Computed values

Calculations on tetragonal Mo₅Nb₂Ta (I4/mmm) (-1.5% biaxial strain in the (001) plane) with rev-vdW-DF2 yield an average volume per atom of 16.2 A^3/atom.
With DFT (LDA), we obtain for tetragonal AsLaMgO (P4/nmm) an average volume per atom of 19.5 A^3/atom.
With rigid-ion Morse (force field), we obtain for Mg2GeO4 (Fd-3m) (+1.5% uniaxial strain along [001]) an average volume per atom of 10.4 A^3/atom. Measurements on unstrained Mg2GeO4 (Fd-3m) find a volume of 10.01 Å³/atom (diffraction).
Calculations on monoclinic GeLi₂S₂Se₂Sr (C2) with PET-OMat-S+D3(BJ) (machine-learned potential) yield an average volume per atom of 21.9 A^3/atom.
Calculations on monoclinic CsKLi₂S₄Zr (P2) with MS1 yield an average volume per atom of 28.5 A^3/atom.
With DFT (LDA), we obtain for CaFeCoSi2 (I-4m2) an average volume per atom of 14.3 A^3/atom.
With DFT (LDA), we obtain for orthorhombic GeTe₂ (Fdd2) an average volume per atom of 34.3 A^3/atom.
Calculations on triclinic CuF₆Ge (P1̄) (-1% biaxial strain in the (001) plane) with hybrid DFT (HSE06) yield an average volume per atom of 12.4 A^3/atom.
Calculations on tetragonal N₃Ti₂Y (I4/mmm) (at 6 GPa) with hybrid DFT (HSE06) yield an average volume per atom of 10.8 A^3/atom.
With DFT-PBEsol, we obtain for tetragonal AgAsSc₂Se₂ (I4̄m2) (+2% uniaxial strain along [100]) an average volume per atom of 26.8 A^3/atom.
With DFT (r2SCAN), we obtain for orthorhombic C₂HfSc₂ (Immm) an average volume per atom of 15.3 A^3/atom.
Calculations on tetragonal Co₂CuTi₃ (P4/mmm) with EAM (force field) yield an average volume per atom of 14.4 A^3/atom.
Calculations on RuRhCdSn (F-43m) with PET-OMat-S (machine-learned potential) yield an average volume per atom of 16.8 A^3/atom.
With optB88-vdW, we obtain for tetragonal Ag₂BaSi₂ (I4/mmm) (+1% biaxial strain in the (110) plane) an average volume per atom of 22.3 A^3/atom.
With DFT (LDA), we obtain for tetragonal Cl₄Cs₂Mg (I4/mmm) an average volume per atom of 28.6 A^3/atom. When Cl4Cs2Mg (Pnma) is measured, the volume is 34.72 Å³/atom (diffraction).
With r²SCAN+SOC, we obtain for Ta4WN5 (P-6m2) an average volume per atom of 10.6 A^3/atom.
With r²SCAN+SOC, we obtain for Lu4SnC2Sb (P-6m2) an average volume per atom of 20.3 A^3/atom.
Calculations on BC8 Si (+1% biaxial strain in the (110) plane) with DFT-PBEsol yield an average volume per atom of 18.3 A^3/atom. In experiments on unstrained Si (Ia-3), the volume is 18.26 Å³/atom (diffraction).
With DFT (r2SCAN), we obtain for tetragonal Br₅Cs₂ITi (I4mm) (+0.5% biaxial strain in the (110) plane) an average volume per atom of 37.1 A^3/atom.
Calculations on Nb2Pt (I4/mcm) with DFT-PBEsol yield an average volume per atom of 17.3 A^3/atom.
With r²SCAN+SOC, we obtain for Ga5P4Sb (R3m) an average volume per atom of 21.8 A^3/atom.
With DFT-PBEsol, we obtain for rhombohedral BiI₆In₂Rb (R3) an average volume per atom of 46.2 A^3/atom.
With DFT (r2SCAN), we obtain for GeNbSi2C3Sn (Cm) an average volume per atom of 15.3 A^3/atom.
With r²SCAN+rVV10, we obtain for monoclinic AlBN₂ (Pm) an average volume per atom of 9.4 A^3/atom.
With DFT-PBEsol, we obtain for trigonal C₄Mo₂NbSi (P3m1) an average volume per atom of 12.1 A^3/atom.
Calculations on monoclinic AgCa₂Pd₂ (C2/m) with PET-OMAD-S (machine-learned potential) yield an average volume per atom of 21.2 A^3/atom.
Calculations on V3Ag4 (P6/mmm) with vdW-DF-cx yield an average volume per atom of 15.1 A^3/atom.
With DFT (r2SCAN), we obtain for CaBiO2Cl (Cmcm) an average volume per atom of 18.7 A^3/atom.
With rev-vdW-DF2, we obtain for InTe (R3m) an average volume per atom of 36.1 A^3/atom. Experiment gives InTe (Fm-3m) a volume of 29.22 Å³/atom (diffraction).
With DFT (r2SCAN), we obtain for orthorhombic Al₃AsSb₂ (Imm2) (at 1.5 GPa) an average volume per atom of 26.5 A^3/atom.
Calculations on LiMoOsAl (F-43m) with MS0 yield an average volume per atom of 13.6 A^3/atom.
Calculations on tetragonal Ag₄BaMg₂Sr₅ (I4/mmm) with DFT-PBEsol yield an average volume per atom of 31.1 A^3/atom.